Mo2S3Se (space group R3m)
functional: GFN1-xTB (tight binding)
remark: doubtful: it relaxed to a cell whose proportions differ from the given one's by over 8%
calculated band gap Eg: 0.05 eV
observed: Mo2S3Se (alloy, P63/mmc): optical gap = 1.79 eV (1 layer, photoluminescence)

SrMg5P4 (space group P-3m1)
functional: DFT (r2SCAN)
calculated band gap Eg: 1.60 eV

CuAl2-type AgIn2
functional: HSE12s
calculated band gap Eg: 0.00 eV
observed: band gap = 0 eV (C16, a metal, no gap)

Ca2TiO4 (space group P4122), +1% uniaxial strain along [001]
functional: hybrid DFT (HSE06)
calculated band gap Eg: 4.93 eV

CoNi (space group Pm-3m)
functional: hybrid DFT (HSE06)
calculated band gap Eg: 0.00 eV

BeHg5S4Te2 (space group P3m1), on the lattice of BeCd5S4Te2
functional: hybrid DFT (HSE06)
calculated band gap Eg: 0.00 eV

Ti6InSn (space group Pmm2)
functional: hybrid DFT (HSE06)
calculated band gap Eg: 0.00 eV

Al3N2As (space group Cmc21), +0.75% biaxial strain in the (001) plane
functional: hybrid DFT (HSE06)
calculated band gap Eg: 2.68 eV

GdCoGe3 (space group Pmn21)
functional: PBEsol+DMFT
remark: 4f levels left out
calculated band gap Eg: 0.00 eV

AgLi2AcBi2 (space group P-3m1), on the lattice of NaLi2AcBi2
functional: HSE12s
calculated band gap Eg: 0.51 eV

Mg3MnO4 (space group Pmmm), +1.6% biaxial strain in the (010) plane, other dimensions held
functional: hybrid DFT (HSE06)
calculated band gap Eg: 3.70 eV

NbOI2 (space group C2/m), on the lattice of NbOBr2
functional: DD-r2SCANH
calculated band gap Eg: 1.47 eV
observed: NbOI2 (C2): optical gap = 1.74 eV (nanostructure, 100 nm, optical absorption)

C5BCl2MnO5 (space group Fdd2), at 1 GPa
functional: r2SCAN0
calculated band gap Eg: 6.04 eV

K3NiO2 (space group P42/mnm)
functional: DFT (r2SCAN)
remark: doubtful
calculated band gap Eg: 0.82 eV

Ag4Al5 (space group P-1)
functional: DFT (r2SCAN)
calculated band gap Eg: 0.00 eV

yttrium pyrosilicate (Y2Si2O7) (space group P21/m), +2% biaxial strain in the (001) plane
functional: TASK
calculated band gap Eg: 7.58 eV

nitrogen (N) (space group P63/mmc)
functional: HSE06+D3
calculated band gap Eg: 9.23 eV
observed: N2 (Pa-3): optical gap = 8.5 eV (film, 6 K, VUV absorption)

Mg2ScAs2 (space group P-3m1), -3% biaxial strain in the (10-10) plane
functional: vdW-DF-cx
calculated band gap Eg: 0.00 eV

HfZrPdS6 (space group P1), +2% biaxial strain in the (010) plane
functional: HSE06+D3
calculated band gap Eg: 1.45 eV

MoSSe (space group Cm)
functional: HSE06+D3(BJ)
calculated band gap Eg: 1.41 eV
observed: MoSSe (Janus 1H monolayer, P3m1): optical gap = 1.75 eV (monolayer, 77 K, photoluminescence)

Ta3ZnN (space group Cmcm), at 4 GPa
functional: HISS
calculated band gap Eg: 0.00 eV

strontium gallate (SrGa2O4) (space group Pnma), on the lattice of CaGa2O4
functional: evGW0@r2SCAN
calculated band gap Eg: 5.76 eV
observed: unstrained SrGa2O4 (phase not stated): optical gap = 4.7 eV (optical absorption)

monoclinic aluminium niobate, +4.5% shear strain between [100] and [010]
functional: hybrid DFT (HSE06)
calculated band gap Eg: 5.19 eV

TiAl2 (space group Cmmm), +0.75% biaxial strain in the (100) plane
functional: DFT (PBEsol)
calculated band gap Eg: 0.00 eV